At the HSE06 with spin-orbit coupling where it matters level, Sc2Ga5RhO12 [P-1, No. 2] (carriers: electrons) shows an electron effective mass m* of 1.10 m_0.
At the r2SCAN level, the (114) surface of TiSi [I41/amd] shows a work function Φ of 4.05 eV.
At the PBEsol level, VPtB3(151) [Cmcm, No. 63] shows a work function Φ of 5.03 eV.
According to QSGW with the vertex, BaGe4O9 [C2, No. 5] has an E_g (QSGW with vertex corrections) of 6.84 eV and a lowest direct QP bandgap (QSGW incl. vertex correction) of 6.84 eV.
At the r2SCAN+rVV10 level, BaHgSe2 [Pnma, No. 62] shows a mean atomic volume of 30.4 Å3/atom. As measured, BaHgSe2 (Pmc21) has a volume of 30.76 Å³/atom (153 K, diffraction).
According to r2SCAN, Ti24CuC9N12 [P-3m1, No. 164] (spin-unpolarized) has a mean atomic volume of 10.4 Å3/atom.
At the HSE06 level, BaTh2(CN2)2N2 [R-3m, No. 166] shows a calculated E_gap of 2.98 eV.
At the r2SCAN level, Ga2Ti2Sn2O9 [P2_1, No. 4] shows a magnetization M of 0.00 μB per atom.